rhombohedral InGaPAs (11-20) surface in R3m, 6.2 Å film by HSE06@PBE => valence band maximum below the vacuum level 5.51 eV
SrIrO3 in Cmcm, neutral O vacancy (4-fold site), 30-atom cell, from the pure elements by RPBE (remark: doubtful: it includes the strain energy of another functional's geometry) => defect formation enthalpy ΔH_f 3.41 eV
ZrSiTe in P4/nmm, (100) surface, 20.4 Å film by DFT-PBE => workfunction 4.23 eV
trigonal Ga2NP (11-20) surface in P3m1, 7.0 Å film by DFT-r2SCAN => EA 4.08 eV
rhombohedral Si2CGe (11-20) surface in R3m, 3.5 Å film by WC => calculated band-gap energy 0.60 eV
NaCl, (001) slab, about 14 Å thick by HSE06@PBE => EA 1.35 eV
rhombohedral Sb2Te3, isolated sheet, 3 layers by PBE+D3(BJ) => valence band maximum below the vacuum level 4.56 eV
cubic LaB6 (110) surface in Pm-3m, 14.7 Å film by PBE+D3 => workfunction 5.04 eV [measured: work function = 2.84 eV (single crystal, (110) face, 300 K, field-emission retarding potential)]
rock-salt SrS (001) surface in Fm-3m, 17.7 Å film by HSEsol => EA 2.02 eV
rhombohedral NaLiTa2O6 in R3 by DFT-PBEsol => elastic constant C33 241.2 GPa, elastic constant C44 78.79 GPa, max. Γ phonon freq. (computed cell) 926.5 1/cm, polycrystalline Poisson's ratio ν (Hill average) 0.224, longitudinal acoustic velocity (polycrystalline average) 5.675 km s⁻¹, transverse sound velocity v_t of the polycrystalline aggregate 3.384 km s⁻¹
monoclinic FeCo2Ni3Pd2 in Pm by DFT-PBEsol => volume per atom 11.7 Å³ per atom
monoclinic ZrTiPd2Si4 in Pm, neutral Zr-on-Pd antisite defect (7-fold site), 32-atom cell by DFT-PBEsol => average displacement of first-nearest-neighbor atoms away from the defect site 0.096 Å, maximum host-atom displacement 0.127 Å
ZnHfO2F2 in Cm by DFT-PBE => calculated band-gap energy 3.74 eV
monoclinic Na4ZrCO6 (100) surface in C2, 9.3 Å film by DFT (LDA) (remark: doubtful: it includes the strain energy of another functional's geometry) => γ_surf 0.59 J m-2
NiTe, (10-10) film, about 10 Å thick by DFT-PBE => electronic DOS in a window of about ±0.2 eV centered on the Fermi energy 0.676 states/eV per atom
LaMn2Ge2 in I4/mmm, neutral La vacancy, 25-atom cell, from the pure elements by DFT-PBE => defect formation enthalpy ΔH_f 3.88 eV
argutite (GeO2), (001) facet, 4.3 Å film by DFT (LDA) => EA 6.47 eV
triclinic Ta2NbWO8 in P-1 by DFT-r2SCAN => average nearest-neighbor distance around Ta (CN = 6) 2.041 Å
tetragonal AlGaAs2 (110) surface in P4/mmm, 5.4 Å film by DFT-PBE => workfunction 5.08 eV
PtAgCuZn in Pmm2, (110) surface, 4.5 Å film by optB88-vdW (remark: doubtful: the k-mesh, or the interpolation on it, may be too coarse) => workfunction 5.09 eV
orthorhombic CoAl (100) surface in Pmmn, 8.0 Å film by DFT-PBE => workfunction 4.33 eV
GeSe2, neutral Se-on-Ge antisite defect in a sheet, 36-atom cell by DFT-PBE => thickness excluding van der Waals radii 3.327 Å, average displacement of first-nearest-neighbor atoms away from the defect site 0.166 Å, maximum host-atom displacement 0.223 Å
monoclinic CoNiSi2 (001) surface in P21, 4.5 Å film by DFT-PBE => γ_surf 1.29 J m-2
galena (PbS) in Fm-3m, (001) facet, 5.9 Å film by HSE06@PBE => calculated band-gap energy 2.11 eV [measured: bulk PbS (Fm-3m): band gap = 0.41 eV (direct)]
tetragonal PtCuAl4 in I422 by DFT-PBEsol => volume per atom 15.3 Å³ per atom
orthorhombic Pt3GeSi in Cmcm, Sn substituting for Ge, 1 in 6 by DFT-PBEsol => substitutional energy 0.52 eV
orthorhombic Al5PAs3Sb (010) surface in Imm2, 4.1 Å film by PBE+D3(BJ) => calculated lowest direct bandgap 1.456 eV
tetragonal TiTaRuCo in P4mm by PET-OMat-S (machine-learned potential) => volume per atom 14.7 Å³ per atom
triclinic SnSi2S5O in P1 by MACE-MPA-0 (machine-learned potential) => Hill shear modulus 15.94 GPa, Hill-averaged Young's modulus 40.41 GPa, max. Γ phonon freq. (computed cell) 881.2 1/cm, formation energy referenced to the C2 phases of SnSi2O6 and SnSi2S6 18.34 meV per atom, polycrystalline Poisson's ratio ν (Hill average) 0.268, longitudinal acoustic velocity (polycrystalline average) 4.245 km s⁻¹
LiBeAs, (100) slab, about 9 Å thick (on the ordered crystal's own axes), with Ag for the outermost Li by HSE06@PBE => calculated lowest direct bandgap 1.038 eV
orthorhombic CoAgCu3 in Imm2 by SevenNet-l3i5 (machine-learned potential) => enthalpy of formation 0.20 eV per atom
orthorhombic Li3Bi in Immm by vdW-DF2 => volume per atom 20.3 Å³ per atom